Compound & Symmetry & System & Method & Remark & Formation energy from the elements [eV per atom] & measured \\
\hline
orthorhombic NbW$_{2}$TiO$_{8}$ & Pmmm & - & PBE & - & -2.3 & - \\
trigonal ZnHgSeTe & P3m1 & - & rSCAN & doubtful: it includes the strain energy of another functional's geometry & -0.4 & - \\
GeSi2 & P3m1 & - & AM05 & doubtful: it includes the strain energy of another functional's geometry & 0.0 & - \\
ScLa2FeO6 & R-3 & - & PBE & not the ground state; doubtful: it includes the strain energy of another functional's geometry & -2.9 & - \\
trigonal Al$_{3}$Ir$_{2}$Co & P$\bar{3}$m1 & - & PBEsol & - & -0.8 & - \\
monoclinic Cd$_{3}$ZnMg$_{2}$O$_{6}$ & Cm & - & r2SCAN & - & -1.8 & - \\
monoclinic Ga$_{2}$InSe$_{2}$S & Cm & ultrathin sheet, 1 layer & r2SCAN+rVV10 & doubtful: it includes the strain energy of another functional's geometry & -0.6 & - \\
orthorhombic VCrO$_{4}$ & - & - & WC & doubtful: it includes the strain energy of another functional's geometry & -2.2 & - \\
GeGaSbTe4 & R3m & - & optB88-vdW & doubtful: it includes the strain energy of another functional's geometry & -0.1 & - \\
monoclinic Ge$_{5}$Si$_{3}$C$_{4}$ & Pm & - & PBE & - & 0.5 & - \\
orthorhombic Hg$_{2}$CdS$_{3}$ & Cmc2$_{1}$ & - & PET-OMat-S+D3(BJ) (machine-learned potential) & - & -0.4 & - \\
mohite (SnCu$_{2}$S$_{3}$) & - & - & PET-OMAD-S (machine-learned potential) & - & -0.4 & formation enthalpy -264 kJ/mol (from its formation enthalpy from sulphides) \\
anti-ThCr2Si2-type Ce2BiO2 & I4/mmm & - & MACE-MPA-0 (machine-learned potential) & - & -2.7 & - \\
rhombohedral FeRuZr$_{2}$Se$_{2}$ & R3m & - & RPBE & doubtful: it includes the strain energy of another functional's geometry & -0.4 & - \\
Mg2Zn3S5 & R3m & - & PBEsol & - & -1.1 & - \\
wurtzite CdTe & P6$_{3}$mc & - & LDA & doubtful: it includes the strain energy of another functional's geometry & -0.3 & CdTe (F-43m): formation enthalpy -92 kJ/mol (298 K) \\
Sc2AlGa3 & R-3m & - & r2SCAN & - & -0.6 & - \\
orthorhombic HgCd$_{4}$Te$_{5}$ & Imm2 & - & PET-OMat-S+D3(BJ) (machine-learned potential) & - & -0.3 & - \\
monoclinic NbTaSc$_{2}$O$_{8}$ & Cm & - & LDA & - & -3.6 & - \\
tetragonal TlLi$_{3}$Te$_{2}$Se & P4/mmm & - & revPBE & - & -0.6 & - \\
GaAl3PAs3 & Cm & - & SevenNet-0 (machine-learned potential) & - & -0.5 & - \\
SnSiO4 & P21212 & - & r2SCAN+rVV10 & doubtful: it includes the strain energy of another functional's geometry & -2.3 & - \\
monoclinic Sn$_{2}$Si$_{4}$C$_{5}$Ge & Cm & - & r2SCAN & - & 0.4 & - \\
tetragonal In$_{2}$Ni$_{3}$LiMg$_{2}$ & P$\bar{4}$m2 & - & PBEsol & - & -0.2 & - \\
rhombohedral Cd$_{3}$Nb$_{2}$SbP$_{3}$ & R3m & - & PBEsol & - & 0.0 & - \\
LaCu2Ge2 & I4/mmm & - & rev-vdW-DF2 & doubtful: it includes the strain energy of another functional's geometry & -0.5 & - \\
monoclinic MgSiO$_{3}$ & C2/m & - & vdW-DF & doubtful: it includes the strain energy of another functional's geometry & -2.9 & MgSiO3 (enstatite, Pbca): formation enthalpy -1545.6 kJ/mol (298 K, assessed for consistency with phase equilibria) \\
rhombohedral VTiC$_{2}$ & R$\bar{3}$m & - & PBE & - & -0.7 & - \\
trigonal CSi$_{3}$ & P3m1 & - & PBEsol & - & 0.3 & - \\
anatase-type ZrO$_{2}$ & I4$_{1}$/amd & - & PBE & - & -3.4 & ZrO2 (phase not stated): formation enthalpy -1097.5 kJ/mol (298 K) \\
rhombohedral InAl$_{3}$SbAs$_{3}$ & R3m & - & MACE-MPA-0 (machine-learned potential) & - & -0.3 & - \\
monoclinic Sn$_{2}$TiS$_{6}$ & C2/m & - & PBE+D3(BJ) & - & -0.8 & - \\